First-principles data

In the lab, RuAl (Pm-3m) shows a = 2.992 Å (diffraction). We ran r2SCAN meta-GGA on B2 ruthenium aluminide and found that its lattice parameter a is 2.982 Å.
We ran r2SCAN+rVV10 on a neutral Mn-on-Co antisite in Co1 Mn1 V6 (P4/mmm) (relative to the pure elements, supercell of 32 atoms) and found that its E_f is -0.1 eV.
When a (100)-oriented Cu3 Ni2 Y2 surface (C2/m) (t_film = 4.4 Å) is calculated with r2SCAN+rVV10, the electron work function is 3.1 eV.
We ran GGA-PBEsol on In substituting for Si in β-ZrSi (Cmcm) (1 in 12) and found that its substitution energy is 1.8 eV.
We ran rMGGAC on Ba2 La1 Nb1 O6 (C2/m) and found that its calculated largest spacing between adjacent energy levels near the Fermi level is 3.727 eV and its calculated E_LUMO − E_HOMO is 3.727 eV.
We ran GGA-PBEsol on NaHgBiF6 (P3) and found that its lattice parameter a is 6.071 Å and its unit cell dimension c is 3.676 Å.
We ran r2SCAN meta-GGA on Cu1 Ni6 Pt1 (P4/mmm) and found that its lattice parameter a is 3.588 Å, its unit cell dimension c is 7.030 Å, its ρ is 11.21 g cm⁻³, its average nearest-neighbor distance is 2.489 Å and its avg. distance from Pt to its 12 NNs is 2.545 Å.
We ran HSE06 hybrid DFT on S substituting for Cl (site 2 of 2) in Rb4AuICl2 (P2/m) (1 in 8) and found that its substitution energy is 3.2 eV.
When a (110)-oriented Pd1 Rh1 Y2 surface (Fm-3m) (t_film = 7.3 Å) is calculated with GGA-PBEsol, the surface energy σ is 1.3 J m⁻².
When a (001)-oriented Ir2 Si1 Zr1 surface (Cmcm) (t_film = 3.4 Å) is calculated with r2SCAN meta-GGA, the calculated band gap is 0.0 eV.
When a neutral Ca interstitial in Rb2CaCdF6 (Fm-3m) (40-atom cell, from the pure elements) is calculated with AM05 (remark: doubtful: it includes the strain energy of another functional's geometry), the E_f is 3.4 eV.
We ran r2SCAN meta-GGA on a (001)-oriented Pt2 Ta1 surface (Pnma) (t_film = 12.8 Å) and found that its calculated band gap is 0.0 eV.
When ordered In0.5Al0.5Cl3 (C2) is calculated with rVV10, the ΔHf is -1.5 eV atom⁻¹.
When Mn substituting for Sc in ScHfPd6 (P63/mmc) (1 in 4) is calculated with HSE06 hybrid DFT (remark: doubtful: it includes the strain energy of another functional's geometry), the substitution energy is 2.3 eV.
When the (001) surface of CaAg2Sn (Pmmn) (10.6 Å film) is calculated with GGA-PBEsol, the D(E) averaged from about 0.2 eV below to about 0.2 eV above EF is 0.279 states/eV per atom.
We ran r2SCAN meta-GGA on a (0001)-oriented Ti3 W4 surface (R-3m) (t_film = 12.7 Å) and found that its calculated band gap is 0.0 eV.
When a neutral Li-site vacancy (site 2 of 3) in F5 Li3 O1 V1 (P1) (supercell of 30 atoms) is calculated with DD-RSH-CAM (remark: doubtful), the calculated largest spacing between adjacent energy levels near the Fermi level is 5.473 eV.
We ran r2SCAN meta-GGA on a La-on-Ba substitution in Al1 Ba1 Pd1 Si2 (I-4m2) (on 1 of 5 sublattice sites) and found that its lattice parameter a is 4.303 Å, its unit cell dimension c is 10.65 Å, its average distance from the dopant site to its 16 nearest neighbors is 3.336 Å and its relative change in mean atomic volume is -2.035 %.
When Ag1 As1 Se4 Tl2 (P1) is calculated with HSE06 hybrid DFT, the calculated largest spacing between adjacent energy levels near the Fermi level is 2.001 eV and the calculated E_LUMO − E_HOMO is 2.001 eV.
We ran DFT-LDA on Mo1 Se4 Sn1 (Cm) (remark: doubtful: it includes the strain energy of another functional's geometry) and found that its ΔHf is -0.3 eV atom⁻¹.
We ran MS-PBEl on the (10-11) surface of Pt2Ag3 (R-3m) (4.8 Å film) and found that its calculated band gap is 0.0 eV.
We ran PBEsol+DMFT on a neutral Mg-site vacancy (next to 4 Mg and 4 Zr) in Mg2 Rh1 Zr1 (F-43m) (supercell of 32 atoms) and found that its largest local d moment surviving at long times in the paramagnet is 0.046 μB and its max. d-shell μ_inst is 1.155 μB.
When As1 Ba1 Ca1 P1 (P3m1) is calculated with r2SCAN meta-GGA, the Voigt–Reuss–Hill shear modulus is 26.91 GPa, the E_VRH is 67.18 GPa, the ΔH_mix relative to BaCaAs2 (P-6m2) and BaCaP2 (P-6m2) is 8.220 meV per atom, the VRH Poisson's ratio is 0.248, the polycrystalline longitudinal sound velocity is 4.552 km/s and the transverse elastic wave velocity in the polycrystal is 2.634 km/s.
We ran r2SCAN meta-GGA on the (010) surface of NaSO2Br (P21/m) (8.2 Å film) and found that its E_vac − E_CBM is 4.9 eV.
We ran rVV10 on a (101)-oriented Co2 La2 Mg1 surface (P4/mbm) (t_film = 8.7 Å) (remark: doubtful: it includes the strain energy of another functional's geometry) and found that its surface energy σ is 1.1 J m⁻².
When Mo1 N3 Nb2 (P-6m2) is calculated with TM, the D(E) averaged from about 0.4 eV below to about 0.4 eV above EF is 0.416 states/eV per atom.
When a neutral interstitial O atom in B3 Ir2 (P6_3/mmc) (70-atom cell, Ir-rich growth conditions) is calculated with r2SCAN meta-GGA (remark: doubtful: the cells may differ in a second way, such as a distortion that only some of them made, so their differences needn't come from the stated change), the E_f is 0.1 eV.
When Cr1 V4 W3 (P4/mmm) is calculated with r2SCAN meta-GGA, the D(E) averaged from about 0.2 eV below to about 0.2 eV above EF is 0.875 states/eV per atom.
When a B-on-C substitution in C1 Hf2 Ru6 (Fm-3m) (on 1 of 4 sublattice sites) is calculated with r2SCAN meta-GGA, the lattice parameter a is 7.974 Å, the average distance from the dopant site to its 6 nearest neighbors is 2.089 Å and the relative change in mean atomic volume is 0.318 %.
We ran r2SCAN meta-GGA on Co1 Mo1 Ni2 Si4 W1 (Cm) and found that its cell volume per atom is 14 A^3/atom.
We ran GGA-PBEsol on BaPdInGa (R3m) and found that its D(E) averaged from about 0.2 eV below to about 0.2 eV above EF is 0.720 states/eV per atom and its mean magnitude of the group velocity on the Fermi surface is 4.252 10⁵ m/s.
When a Ni-on-Pd substitution in B1 Pd2 (Pnnm) (25% Ni substitution) is calculated with BEEF-vdW, the D(E) averaged from about 0.4 eV below to about 0.4 eV above EF is 0.299 states/eV per atom.